First-principles data

stannite-type Cu2HgSnTe4, ε_[001] = -2.4%, uniaxial by SOGGA => cell volume per atom 29.0 Å³ per atom
Ba$_4$Sr$_3$MgGe$_4$ (space group Pm, monoclinic), biaxial ε$_∥$ = +0.75%, (001) plane by HSE06 => cell volume per atom 35.0 Å³ per atom
AuCuSe (space group Cmcm, orthorhombic) by MACE-MPA-0 (machine-learned potential) => cell volume per atom 21.0 Å³ per atom
Ga2B4N3As3 (space group Amm2) by r²SCAN+D3(BJ) => cell volume per atom 15.0 Å³ per atom
Zr$_5$PbSe$_8$ (space group C2/m, monoclinic) by rVV10 => cell volume per atom 24.4 Å³ per atom
Nd$_2$FeCrO$_6$ (space group P4/mmm, tetragonal) by PBEsol => cell volume per atom 10.8 Å³ per atom
Ni$_6$ZnSn (space group P$\bar{6}$m2, hexagonal) by r2SCAN => cell volume per atom 11.9 Å³ per atom
Mg4Pb3S6Se (space group R3m) by SevenNet-0 (machine-learned potential) => cell volume per atom 28.2 Å³ per atom
NbRhAl$_5$ (space group P4/mmm, tetragonal) by PET-OMAD-S (machine-learned potential) => cell volume per atom 15.9 Å³ per atom
GdPdGe (space group P$\bar{6}$2m, hexagonal) by r2SCAN => cell volume per atom 19.8 Å³ per atom
vanadium pentoxide (space group P$\bar{1}$, triclinic) by rev-vdW-DF2 => cell volume per atom 13.4 Å³ per atom; vs experimental value: V2O5 (Pmmn): volume 12.80 Å³/atom (292 K, diffraction)
phosphorus (space group Cmme, orthorhombic) by LDA (remark: doubtful: it relaxed to a cell whose proportions differ from the given one's by over 8%) => cell volume per atom 16.2 Å³ per atom; vs experimental value: P (Cmce): volume 19.03 Å³/atom (293 K, diffraction)
Cd$_2$AuZn$_3$ (space group R$\bar{3}$m, rhombohedral), biaxial ε$_∥$ = +2%, (0001) plane by PBEsol => cell volume per atom 17.2 Å³ per atom
NaNCO (space group R3m) by HSE06 => cell volume per atom 14.5 Å³ per atom; vs experimental value: volume 13.93 Å³/atom (diffraction)
L12 TaIr3 (space group Pm-3m) by OFR2 => cell volume per atom 14.7 Å³ per atom; vs experimental value: volume 14.70 Å³/atom (diffraction)
NiCu6 (space group C2/m), -0.75% uniaxial strain along [010] by HSE12 => cell volume per atom 11.7 Å³ per atom
Ti$_2$PtSiGe (space group Immm, orthorhombic) by PBEsol => cell volume per atom 15.0 Å³ per atom
K$_3$CeSb$_2$S$_8$ (space group P2$_1$/c, monoclinic) by r2SCAN => cell volume per atom 30.7 Å³ per atom
CuGeF$_4$ (space group C2/c, monoclinic), at 6 gigapascals by r2SCAN => cell volume per atom 12.1 Å³ per atom
Ba$_2$ZnSeO$_6$ (space group Fm$\bar{3}$m, cubic), +1.2% [001] uniaxial strain by PBEsol => cell volume per atom 12.6 Å³ per atom
BiPb$_2$NbO$_6$ (space group Amm2, orthorhombic) by r2SCAN => cell volume per atom 17.0 Å³ per atom
La$_2$PtNi$_3$ (space group R$\bar{3}$m, rhombohedral) by MACE-MPA-0 (machine-learned potential) => cell volume per atom 17.6 Å³ per atom
CaNi3Si2 (space group P6/mmm) by PET-OMat-S (machine-learned potential) => cell volume per atom 14.0 Å³ per atom
Ga$_5$Al$_2$N$_7$ (space group Imm2, orthorhombic), ordering with Imm2 symmetry, 43% of pairs unlike by PBEsol => cell volume per atom 11.1 Å³ per atom
infinite-layer SrCuO$_2$, biaxial ε$_∥$ = -3.6%, (100) plane by r2SCAN => cell volume per atom 12.5 Å³ per atom
ordered HfVSi$_{0.5}$Ge$_{0.5}$ (space group Cmmm, orthorhombic) by r2SCAN => cell volume per atom 16.1 Å³ per atom
MnAl$_6$Ge$_2$ (space group P$\bar{6}$2m, hexagonal) by MACE-MPA-0 (machine-learned potential) => cell volume per atom 15.9 Å³ per atom
Nb2PdTe4 (space group C2/m) by LDA => cell volume per atom 22.9 Å³ per atom
ZnCdSi2As4 (space group I-4) by PBEsol => cell volume per atom 22.6 Å³ per atom
TaRu$_2$In (space group Fm$\bar{3}$m, cubic) by LDA => cell volume per atom 15.3 Å³ per atom
Sn5Se6 (space group R-3m) by vdW-DF-cx => cell volume per atom 26.8 Å³ per atom
Ga7AlSe5S3 (space group P3m1), at 2 GPa by HSE06+D3 => cell volume per atom 22.4 Å³ per atom